DFT results

Calculations on hexagonal Sn2V (space group P6_422) with r2SCAN meta-GGA yield a calculated E_gap of 0.0 eV.
With HSE06 hybrid DFT, we obtain for orthorhombic Bi3SnGaZn (space group Imm2) (applied [001]–[100] shear of +4.5%) a calculated E_gap of 0.0 eV.
With r2SCAN meta-GGA, we obtain for monoclinic CdAg2SiS3Te (space group Pm) a calculated E_gap of 0.8 eV.
With r²SCAN+D4, we obtain for C4H4N2O3 (space group P-1) (at 1.5 GPa) a calculated E_gap of 2.7 eV.
With GGA-PBEsol, we obtain for tetragonal Pd2Ta5 (space group I4/mmm) (+3.6% uniaxial strain parallel to [100]) a calculated E_gap of 0.0 eV.
Calculations on monoclinic Pd2Pt3Fe2 (space group C2/m) (magnetic ordering: UUD) with DFT-LDA yield a calculated E_gap of 0.0 eV.
Calculations on Ruddlesden-Popper strontium orthotitanate (space group I4/mmm) with HSE06 hybrid DFT yield a calculated E_gap of 3.5 eV. As measured, Sr2TiO4 (I4/mmm) has a band gap of 3.52 eV (powder, 295 K, diffuse reflectance).
Calculations on WTi3O8 (space group Immm) (-2.4% biaxial strain in the (001) plane) with r2SCAN meta-GGA yield a calculated E_gap of 0.0 eV.
With HSE06 hybrid DFT, we obtain for trigonal K5CsP2 (space group P3m1) (lattice parameters set to RbK5P2 values) a calculated E_gap of 0.8 eV.
Calculations on AgCu3Al3 (space group I4mm) (on the lattice of AgCu3In3) with GGA-PBEsol yield a calculated E_gap of 0.0 eV.
Calculations on monoclinic CoZr2Ge (space group P2_1/m) (-1% isotropic strain within the (010) plane) with GGA-PBEsol yield a calculated E_gap of 0.0 eV.
Calculations on hexagonal zinc telluride (space group P6_3/mmc) with HSE06 hybrid DFT yield a calculated E_gap of 0.0 eV. Measurements on ZnTe (cubic, F-43m) find a band gap of 2.25 eV (300 K).